* AgNiCa2C in P4/mmm, Li_Ni center, 25% Li-doped: LDA density of states within about 0.4 eV of the Fermi level 0.417 states/eV per atom
* SnCoNa2O4 in P2/m, Bi_Sn center, sublattice concentration 1/4: GW (G0W0 from HSE06) theoretical gap between filled and empty levels 1.827 eV
* As2Se3 in C2/m: r²SCAN+D3(BJ) lattice constant a 13.67 Å, lattice constant b 3.727 Å, lattice constant c 9.494 Å; vs experiment: a = 13.37, b = 3.73, c = 9.31 Å (powder, diffraction, on the paper's own axes)
* Co3Si in P63/mmc, Re substituting for Co, 1 in 18: LDA density of states within about 0.4 eV of the Fermi level 1.315 states/eV per atom
* Al6PAsSb4 in P1, neutral Al_P center, 48-atom cell, chemical potentials of the pure elements: N12 (remark: doubtful) formation energy 3.33 eV
* Hg2Zn3Se3Te2 in Cm, In substituting for Zn (site 1 of 3), 1 in 9: HSE06 (remark: doubtful: it includes the strain energy of another functional's geometry) substitution energy 1.29 eV
* SnGeSi3 in R-3m, Sb substituting for Sn, 1 in 6: HSE06 theoretical widest gap near the Fermi level 0.437 eV, theoretical gap between filled and empty levels 0.000 eV
* CuAgF6 in R-3, (11-20)-oriented surface, 5.2 Å thick: HSE06 (remark: doubtful: it includes the strain energy of another functional's geometry) surface energy 0.38 J/m²
* Ni3V in P63/mmc: HSEsol theoretical band gap 0.00 eV
* TaFePb2O6 in Amm2: rMS-RPBEl (remark: not the ground state) largest spin moment on one atom 4.105 μB; vs experiment: TaFePb2O6 (alloy, R3m): ordered moment = 3.08 μB (for Fe, 10 K, neutron powder diffraction)
* AgCdInS3 in Cm, (010) surface, 6.1 Å film: r2SCAN electron affinity 4.25 eV
* Co3Ru in P-3m1, (10-10)-oriented surface, 8.9 Å thick: r2SCAN magnetic moment 1.40 μB per atom
* In4Rh5Mn in P4/mmm, (101)-oriented surface, 12.4 Å thick: PBEsol density of states within about 0.2 eV of the Fermi level 0.551 states/eV per atom, spin polarisation near the Fermi level 12.39 %, largest spin moment on one atom 3.723 μB
* CrLiBr4 in P2/m, 2D sheet, 2 layers thick: r²SCAN+rVV10 electron affinity 5.36 eV
* Ga4Pt3RuY2 in P-4m2: r2SCAN density of states within about 0.4 eV of the Fermi level 0.477 states/eV per atom
* Ta4N5, (100) film, about 14 Å thick: optPBE-vdW density of states within about 0.2 eV of the Fermi level 0.307 states/eV per atom
* Cu3Ni in P-6m2, (11-20)-oriented surface, 5.0 Å thick: LDA density of states within about 0.2 eV of the Fermi level 0.752 states/eV per atom, spin polarisation near the Fermi level -39.89 %, largest spin moment on one atom 0.384 μB
* Zr4Hf2Sc in R-3m: PBEsol volume 22.4 Å³ per atom
* ordered Cd0.8Zn0.2O in R3m, (11-20)-oriented surface, 5.2 Å thick: vdW-DF-C09 (remark: doubtful: it includes the strain energy of another functional's geometry) surface energy 1.14 J/m²
* GaAl4N2As3 in R3m: HISS density of states within about 0.2 eV of the Fermi level 0.025 states/eV per atom
* MoN in P3m1, Sn_Mo center, sublattice concentration 1/18: PBEsol substitution energy 3.48 eV
* Pd3S in Cmcm, P substituting for S, 1 in 8: BEEF-vdW density of states within about 0.4 eV of the Fermi level 0.565 states/eV per atom
* Mn2Co3PtNi2 in Cmmm: PBEsol density of states within about 0.4 eV of the Fermi level 1.406 states/eV per atom, spin polarisation near the Fermi level 25.07 %, shear modulus (Hill average) 119.8 GPa, Young's modulus (Hill average) 302.7 GPa, highest zone-centre vibration of the computed cell 287.8 cm⁻¹, largest spin moment on one atom 2.554 μB
* Ni5TiSi in P4/mmm, Co_Ni center (12-fold site), sublattice concentration 1/20: optB86b-vdW (remark: doubtful: it includes the strain energy of another functional's geometry) substitution energy -0.03 eV
* Zr3N2 in R3m, (11-20)-oriented surface, 8.0 Å thick: HSE06 work function 3.22 eV
* AuMn2C in R-3m, (11-20)-oriented surface, 8.6 Å thick: WC magnetic moment 1.25 μB per atom
* U2Co2Al in P4/mbm: GAM density of states within about 0.2 eV of the Fermi level 2.079 states/eV per atom
* arsenopyrite-type FeAsSe, (010)-oriented surface, 14.5 Å thick: r²SCAN+rVV10 electron affinity 4.71 eV
* AgPd3Hf2 in P4mm, (110)-oriented surface, 7.3 Å thick: r2SCAN density of states within about 0.2 eV of the Fermi level 0.513 states/eV per atom
* NiFeZr2Hf2As2 in Pm: r2SCAN lattice constant a 5.314 Å, lattice constant b 3.681 Å, lattice constant c 7.538 Å, density 9.586 g/cm³, mean distance to the nearest neighbour 2.529 Å, mean distance from Zr to its 7 nearest neighbours 2.781 Å
* NiNaO2 in Pmmn: r2SCAN density of states within about 0.2 eV of the Fermi level 0.237 states/eV per atom
* Ta3Nb2Se4 in Cm: PET-MAD-S 1.6 (machine-learned potential) volume 18.5 Å³ per atom